DFT results

* RaAg2GeS4 [I222]: hybrid DFT (HSE06) theoretical smallest direct gap 1.92 eV
* delafossite CuScO2 [R-3m]: hybrid DFT (HSE06) theoretical smallest direct gap 3.65 eV [experiment: optical gap = 3.88 eV (3-layer polytype, powder, UV-vis absorption spectra)]
* SSeZr [#156]: hybrid DFT (HSE06) theoretical smallest direct gap 2.05 eV
* Ge₂O₆Pb [#136]: hybrid DFT (HSE06) theoretical smallest direct gap 1.86 eV
* B₂CoO₆Sr₂ [#12]: hybrid DFT (HSE06) theoretical smallest direct gap 4.59 eV, theoretical fundamental gap including spin–orbit effects 4.57 eV [experiment: band gap = 3.5 eV (powder, UV-vis diffuse reflectance)]
* rucklidgeite (Bi₂PbTe₄): hybrid DFT (HSE06) theoretical smallest direct gap 0.81 eV
* Ga₃Na₃O₁₂Te₂ [#230]: DFT (r2SCAN) theoretical smallest direct gap 2.87 eV
* Cl₆K₄Mn [#167]: hybrid DFT (HSE06) theoretical smallest direct gap 5.55 eV
* CaO₄Tm₂ [#62]: hybrid DFT (HSE06) (remark: 4f levels left out) theoretical smallest direct gap 5.48 eV, theoretical fundamental gap including spin–orbit effects 5.46 eV
* hexagonal perovskite Ba₅O₁₅Ta₄: hybrid DFT (HSE06) theoretical smallest direct gap 4.67 eV, theoretical fundamental gap including spin–orbit effects 4.54 eV, ρ_calc 7.96 g/cm³, energy above the convex hull of competing phases -22 meV/atom [experiment: band gap = 3.98 eV (powder, UV-vis diffuse reflectance)]
* Mg₄O₅V [#12]: r²SCAN+U theoretical smallest direct gap 2.73 eV
* FeGeMgO₄ [#62]: r²SCAN+U theoretical smallest direct gap 1.85 eV